DFT results

Sc5PTe4 [Immm] | hybrid DFT (HSE06) | formation energy: -1.4 eV per atom
Rh3PtCu [R3m, #160], P = 2.5 GPa | DFT (r2SCAN) | lattice constant a: 2.695 Å | lattice constant c: 32.49 Å | density: 13.82 g/cm³ | mean distance to the nearest neighbour: 2.625 Å | mean distance from the Rh site to its 12 nearest neighbours: 2.680 Å
87R-SiC [R3m], -1.5% uniaxial strain along [1-100] | DFT (r2SCAN) | calculated smallest direct gap: 3.478 eV; vs observed: unstrained SiC (3C, F-43m): smallest direct gap = 6.0 eV (298 K)
Fe3Ni [Immm, #71], P = 4 GPa | SOGGA | density of states within about 0.2 eV of the Fermi level: 1.119 states/eV per atom | mean Fermi velocity: 2.518 10⁵ m/s | spin polarisation near the Fermi level: -39.72 % | largest spin moment on one atom: 2.516 μB
BaSrInSbO6 [F-43m] | mBEEF | volume: 14 Å³ per atom
PbZrS3 [Pm-3m, #221] | DFT (r2SCAN) | onset of strong absorption (10 per μm): 1.739 eV | reflectance at 589 nm: 45.75 % | refractive index at 589 nm: 4.689 | extinction coefficient at 589 nm: 1.486 | refractive index at 193 nm: 1.153 | extinction coefficient at 193 nm: 1.347
Zr2PdSi2 [P4/mbm, #127] | rev-vdW-DF2 | density of states within about 0.2 eV of the Fermi level: 0.423 states/eV per atom
NaFeAlH6 [P312], +0.75% biaxial strain in the (0001) plane | DFT (r2SCAN) | calculated band gap: 1.6 eV
CH4N2S [P21/c], at 4 GPa | r2SCAN+D4 | volume: 10 Å³ per atom; vs observed: CH4N2S (P21/c) at ambient pressure: volume = 11.88 Å³/atom (diffraction)
Ta2O5 [C2/m, #12] | mBJ | electron effective mass: 0.90 electron masses
La4PtO8 [Cmmm, #65] | DFT (r2SCAN) | volume: 15 Å³ per atom
SrMg2Co4Si4 [I-42m], at 5 GPa | DFT (r2SCAN) | density of states within about 0.4 eV of the Fermi level: 0.477 states/eV per atom